Formula & Symmetry & Case & Theory & Remark & Result & experiment \\
\hline
CePt4Ga intermetallic & Cmmm & (0 1 0) face & RPBE & - & E_ad of C using RPBE 2.83 eV; RPBE E_ad(CH3) 0.42 eV; C adsorption energy minus CH3 adsorption energy (RPBE) 2.41 eV & - \\
NbMoC & P4/nmm & - & r2SCAN meta-GGA & - & formation energy from the elements -0.43 eV per atom & - \\
vacancy-ordered double perovskite Cs2TeCl6 & - & - & HSE06 hybrid DFT & - & calculated band gap 3.40 eV & optical gap 2.51 eV (powder, optical absorption edge) \\
Al3Au2AgY6O15 & P-62m & - & r2SCAN meta-GGA & - & volume 13.8 Å3/atom & - \\
ScAl2 intermetallic & Cmmm & no spin & r2SCAN meta-GGA & - & volume 18.0 Å3/atom & - \\
rhodium molybdenum oxide RhMoO4 & Cmmm & - & r²SCAN+U & - & maximum local moment m_max 0.79 Bohr magnetons; magnetization 0.01 T; unsigned degree of spin polarisation at E_F 25 %; magnetic energy difference ΔE = E_other − E_FM (lowest-energy other order) -4 meV per magnetic atom & - \\
K2Lu2HfO6 & C2/m & - & r2SCAN meta-GGA & - & shear modulus μ 47 GPa; tensile modulus 118 GPa & - \\
potassium platinum germanide K2Pt8Ge & Amm2 & (1 6 0) face & DFT (PBEsol) & - & surface energy γ 1.24 J/m^2 & - \\
V3TaSiTe4 & Ama2 & (0 1 1) face, slab: large & RPBE & - & RPBE E_ad(CO) -0.01 eV & - \\
Ga2Pd2Rh4Mg3Sb & I4/mmm & - & DFT (PBEsol) & - & magnetic moment per atom 0.00 μB per atom & - \\
ullmannite-type IrBiSe & - & (2 1 0) face & r2SCAN meta-GGA & - & valence band maximum below the vacuum level 4.66 eV & - \\
zirconium lead carbide Zr4Pb2C3 & P-3m1 & - & r²SCAN+rVV10 & - & magnetic moment per atom 0.00 μB per atom & - \\
Pt2Sb & Pnma & (111) surface & r2SCAN meta-GGA & - & work function φ 4.58 eV & - \\
Be2Sn3Se3S3Cl4 & P2/m & (011) surface & r2SCAN meta-GGA & perhaps lowered by a distortion & surface energy γ 0.19 J/m^2 & - \\
GaCuSi2As4 & I-42m & (1 1 0) face & r2SCAN meta-GGA & may be polar & surface energy γ 0.75 J/m^2 & - \\
cobalt aluminum oxide CoAl3O6 & R-3 & (11-23) face, no spin & r2SCAN meta-GGA & - & surface energy γ 2.31 J/m^2 & - \\
Co3Al4 intermetallic & R-3m & (0001) face & PET-MAD, on structures that it relaxed and DFT didn't & on (0001), next to Al and Co & H2 dissociation barrier starting from the gas-phase molecule, with energies and relaxed structures from a machine-learned interatomic potential 0.41 eV; transition-state energy for H2 dissociation (MLIP energies and geometries) 0.41 eV; H2 dissociation final-state energy E_FS (adjacent fragments, ML potential energies and geometries) -0.53 eV & - \\
potassium manganese oxide KMnO4 & Pnma & - & r²SCAN+U & - & bulk modulus 21 GPa & - \\
Hf3Zr3Os4Hg3 intermetallic & I4mm & - & r2SCAN meta-GGA & - & formation energy from the elements -0.52 eV per atom & - \\
Ga3AlN4 & Cmcm & - & HSE06 hybrid DFT & - & calculated smallest direct band-gap energy E_g,dir 3.71 eV; calculated density 5.22 g/cm³; formation energy with respect to competing phases 50 meV/atom & Ga3AlN4 (alloy, P63mc): band gap 3.95 eV (film, 106 nm, 300 K, spectroscopic ellipsometry) \\
CePa3C4 & P4/mmm & - & RPA on RPBE's orbitals, for r²SCAN+rVV10's lowest face & - & γ_RPA 1.49 J/m^2 & - \\
PbTl15Au31NiSb4P28 & Pm & - & DFT-LDA & - & calculated band gap 0.00 eV & - \\
TaIr8 intermetallic & I4/mmm & - & r2SCAN meta-GGA & - & magnetic moment per atom 0.00 μB per atom & - \\
lithium strontium bismuth telluride LiSr4BiTe3 & P4/nmm & point defect Vac_Te× & r²SCAN+rVV10 & - & ΔM_tot per vacancy 0.00 Bohr magnetons & - \\
Sr4GeSi & P4/mmm & (1 0 1) face & r2SCAN meta-GGA & on (101), N next to Sr, H to Si and Sr & r²SCAN barrier height ΔE‡ for dissociating adsorbed NH3 0.68 eV; transition-state energy E_TS for dissociative adsorption of NH3 (r²SCAN) 0 eV; r2SCAN final-state (FS) energy of NH3 split into neighbouring adsorbates -0.91 eV & - \\
indium molybdenum oxide In2Mo5O10 & C2/m & - & r2SCAN meta-GGA & the magnetic order is undecided & magnetic moment per atom 0.00 μB per atom & - \\
In3AlF6 & Immm & - & r2SCAN meta-GGA & - & magnetic moment per atom 0.00 μB per atom & - \\
BeCo4GeB2 & I4/mcm & - & r2SCAN meta-GGA & - & volume 9.3 Å3/atom & - \\
Bi4GaW4Ta9Cs & P2/m & (0 0 1) face & r2SCAN meta-GGA & on the second side of (001), next to Bi and Cs & E_a(H2(g) dissociative adsorption, r2SCAN) 1.52 eV; r2SCAN final-state (FS) energy of H2 split into neighbouring adsorbates 0.73 eV; transition-state energy E_TS for dissociative adsorption of H2 (r²SCAN) 1.52 eV & - \\
tungsten germanide WGe & P213 & - & r2SCAN meta-GGA & - & volume 15.3 Å3/atom & - \\
cadmium gallium sulfide Cd2Ga2S5 & C2 & - & r2SCAN meta-GGA & - & magnetic moment per atom 0.00 μB per atom & - \\
potassium hafnium oxide K2Hf2O5 & C2/m & - & r2SCAN meta-GGA & - & volume 18.1 Å3/atom & - \\